Task: estimate the MACE-MPA-0 (machine-learned potential) result for Ga₄SnO₈ [C2/m] (remark: without LO-TO splitting).
Answer: maximum zone-center phonon frequency (no LO-TO splitting) 708 cm-1

Task: estimate the MACE-MPA-0 (machine-learned potential) result for Sr2BiNbO6 [Pmm2] (remark: without LO-TO splitting).
Answer: maximum zone-center phonon frequency (no LO-TO splitting) 701 cm-1

Task: estimate the PET-OMAD-S (machine-learned potential) result for w-BN (-3% (101̄0) biaxial strain, out-of-plane dimension fixed) (remark: without LO-TO splitting).
Answer: maximum zone-center phonon frequency (no LO-TO splitting) 1172 cm-1
In experiments on unstrained BN (hexagonal, AA' stacking, P63/mmc), the highest zone-centre phonon is 1366 cm⁻¹ (Raman spectroscopy).

Task: estimate the PBE+D3(BJ) result for HfPtS₂Se₂ [Pm] (remark: without LO-TO splitting).
Answer: maximum zone-center phonon frequency (no LO-TO splitting) 327 cm-1

Q: What does MACE-MPA-0 (machine-learned potential) give for Ba₂PbSnO₆ [P4/mmm] (remark: without LO-TO splitting)?
A: The maximum zone-center phonon frequency (no LO-TO splitting) is 608 cm-1.

Q: What does PET-MAD-S 1.6+D3(BJ) (machine-learned potential) give for K2NaInAs2 [Ibam] (on the lattice of K2NaGaAs2) (remark: without LO-TO splitting)?
A: The maximum zone-center phonon frequency (no LO-TO splitting) is 236 cm-1.

Q: What does rigid-ion Morse (force field) give for Li₆MgO₄ [P6₃mc] (remark: without LO-TO splitting)?
A: The maximum zone-center phonon frequency (no LO-TO splitting) is 774 cm-1.

Q: What does LDA give for niningerite (MgS) (-1% (001) biaxial strain) (remark: without LO-TO splitting)?
A: The maximum zone-center phonon frequency (no LO-TO splitting) is 277 cm-1.
Experiment gives unstrained MgS (Fm-3m) a highest zone-centre phonon of 240 cm⁻¹ (infrared spectroscopy).